DFT results

cubic LiZnN (lithium zinc nitride) (F4̄3m) by PET-MAD-S 1.6 (machine-learned potential) => volume 10 Å³/atom; vs experimental value: volume = 9.67 Å³/atom (diffraction)
tetragonal CuPdScGe₂ (I4̄m2), biaxial ε∥ = -3.6%, (001) plane by DFT-HSE06 => volume 16 Å³/atom
rhombohedral Au₂InSb (R3̄m), ε_[11̄00] = +1.6%, uniaxial by DFT-HSE06 => volume 23 Å³/atom
tetragonal MgCN₂ (magnesium cyanamide) (I4̄2d) by DFT-r2SCAN => volume 14 Å³/atom
trigonal Ge₆SiC (P3m1), biaxial ε∥ = -1.5%, (0001) plane by HISS => volume 19 Å³/atom
orthorhombic CdCaBaTe₃ (Cmcm) by DFT-PBEsol => volume 33 Å³/atom
MgZn4S4Se (R3m), +3% biaxial strain in the (0001) plane by DFT-r2SCAN => volume 22 Å³/atom
tetragonal RbCsBr₂F₂ (I4mm) by r2SCAN+D4 => volume 29 Å³/atom
Ti6Zn2C (P4/mmm) by optPBE-vdW => volume 15 Å³/atom
LiBaTlSb2 (I-4m2) by DFT (LDA) => volume 29 Å³/atom
tetragonal YSrSi₄ (I4̄m2) by DFT-PBEsol => volume 20 Å³/atom
orthorhombic Al₄AuPt₅Ca₂ (Cmmm), ε_[001] = +1.5%, uniaxial by r2SCAN-L => volume 18 Å³/atom
MgCdSSe (Pmm2), +0.8% biaxial strain in the (010) plane by BEEF-vdW => volume 27 Å³/atom
cubic YLa₃P₄ (Pm3̄m) by DFT-r2SCAN => volume 27 Å³/atom
cubic SnO (stannous oxide) (Fm3̄m) by r2SCAN+rVV10 => volume 16 Å³/atom; vs experimental value: SnO (P4/nmm): volume = 17.46 Å³/atom (diffraction)
Sc2S3 (C2/m) by MACE-MPA-0+D3(BJ) (machine-learned potential) => volume 21 Å³/atom
monoclinic Bi₂SrBaO₂S₃ (Cm) by DFT (LDA) => volume 23 Å³/atom
tetragonal AgLuO (P4/nmm) by AM05 => volume 17 Å³/atom
orthorhombic In₂ScGaN₄ (Cmmm) by WC => volume 12 Å³/atom
PNO (I212121), -1% biaxial strain in the (010) plane by DFT-r2SCAN => volume 12 Å³/atom
trigonal ZrSrSeO₆ (P312) by DFT-PBEsol => volume 14 Å³/atom
rhombohedral CaSrS₂ (R3̄m) by DFT-PBEsol => volume 24 Å³/atom
trigonal SnSr₂Se₃ (P3̄m1) by PET-OMat-S (machine-learned potential) => volume 30 Å³/atom
cubic GaBi₃O (Pm3̄m) by TPSS => volume 24 Å³/atom